First-principles data

BiAs₃Te₆ in R3m, #160 by HSE06+D3 => theoretical smallest direct gap 0.41 eV, mass per unit volume 7.25 g cm⁻³, energy relative to competing phases 24 meV per atom
rock-salt SnTe in Fm-3m by r2SCAN+rVV10 => theoretical smallest direct gap 0.07 eV; vs measured: band gap = 0.18 eV (NaCl type, 300 K)
CaCu₃O₄ in Pm-3n, #223 by r2SCAN+U => theoretical smallest direct gap 1.21 eV
Pd₈TcSe₁₅ in P1, #1 by HSE => theoretical smallest direct gap 0.47 eV
open-framework Si (Si24) in Cmcm by HSE => theoretical smallest direct gap 1.09 eV; vs measured: smallest direct gap = 1.39 eV (powder, optical absorption edge)
K₃Ta₃O₆(BO₃)₂ in P-62m, #189 by HSE => theoretical smallest direct gap 4.39 eV, theoretical band gap with SOC 4.21 eV; vs measured: band gap = 4.0 eV (powder, polymerisable complex gel synthesis), band gap = 4.2 eV (powder)
Cs₂PbO₃ in Cmcm, #63 by HSE => theoretical smallest direct gap 2.90 eV, theoretical band gap with SOC 2.88 eV
sulvanite-type Cu₃NbS₄ by HSE => theoretical smallest direct gap 3.16 eV, theoretical band gap with SOC 2.65 eV, mass per unit volume 3.97 g cm⁻³, energy relative to competing phases -96 meV per atom
KCdAs in P6₃/mmc, #194 by HSE => theoretical smallest direct gap 0.49 eV
CuZnGaS₃ in I-42d, #122 by HSE => theoretical smallest direct gap 2.31 eV, theoretical band gap with SOC 2.31 eV, mass per unit volume 4.23 g cm⁻³, energy relative to competing phases 4 meV per atom
ordered BeSe₀.₅S₀.₅ in P-4m2, #115 by r²SCAN => theoretical smallest direct gap 3.22 eV
K₂PdTe₂ in Immm, #71 by HSE => theoretical smallest direct gap 1.92 eV, theoretical band gap with SOC 0.78 eV
Li2Ga2TeS3 in C2 by HSE => theoretical smallest direct gap 3.55 eV, theoretical band gap with SOC 3.46 eV
MgGeO₃ in Pbca, #61 by HSE => theoretical smallest direct gap 4.99 eV; vs measured: optical gap = 5.68 eV (polycrystal, 295 K, diffuse reflectance)
V₂SiO₅ in P-1, #2 by HSE => theoretical smallest direct gap 3.04 eV
sulvanite Cu₃NbSe₄ in P-43m, #215 by r2SCANh => theoretical smallest direct gap 2.66 eV, theoretical band gap with SOC 2.13 eV, mass per unit volume 5.45 g cm⁻³, energy relative to competing phases -117 meV per atom; vs measured: smallest direct gap = 2.45 eV (powder, optical absorption), band gap = 2.17 eV (powder, diffuse reflectance edge)
pyrochlore Tl₂Pt₂O₇ by r²SCAN => theoretical smallest direct gap 1.06 eV
Na₂AuSb in Cmcm, #63 by HSE => theoretical smallest direct gap 0.72 eV, theoretical band gap with SOC 0.53 eV
NaBaAgH₄ in P3m1, #156 by HSE => theoretical smallest direct gap 3.65 eV, theoretical band gap with SOC 3.27 eV
CdZn₂Se₃ in Cc, #9 by HSE => theoretical smallest direct gap 2.02 eV
MgGeTeO₆ in P4₂nm, #102 by HSE => theoretical smallest direct gap 3.16 eV
YSeS in Immm, #71 by HSE => theoretical smallest direct gap 1.64 eV
stannite Cu₂ZnGeS₄ in I-42m, #121 by HSE => theoretical smallest direct gap 1.67 eV; vs measured: band gap = 2.25 eV (stannite, 300 K, direct)
MnRuAs₄ in P2₁2₁2, #18 by r²SCAN => theoretical smallest direct gap 0.51 eV
SiSeS in P21/c by HSE => theoretical smallest direct gap 3.72 eV, theoretical band gap with SOC 3.69 eV
Cu₃VO₆ in Cmc2₁, #36 by HSE => theoretical smallest direct gap 2.45 eV
Mg₃Zr₂O₇ in I4/mmm, #139 by HSE => theoretical smallest direct gap 2.53 eV, theoretical band gap with SOC 2.02 eV
2H-CuScO₂ by HSE => theoretical smallest direct gap 3.74 eV; vs measured: CuScO2 (3-layer polytype, R-3m): optical gap = 3.88 eV (powder, UV-vis absorption spectra)
ordered Sr₀.₂₅Ca₀.₇₅O in R-3m, #166 by HSE => theoretical smallest direct gap 5.37 eV, theoretical band gap with SOC 5.02 eV
InTaO₃ in C2/m, #12 by HSE => theoretical smallest direct gap 2.49 eV, theoretical band gap with SOC 2.41 eV
Ga2GeS in I-42d by HSE06+D3 => theoretical smallest direct gap 1.75 eV, theoretical band gap with SOC 1.72 eV, mass per unit volume 4.72 g cm⁻³, energy relative to competing phases 32 meV per atom
Na₂CeMnO₄ in P2/m, #10 by r2SCAN+U => theoretical smallest direct gap 1.35 eV, theoretical band gap with SOC 1.31 eV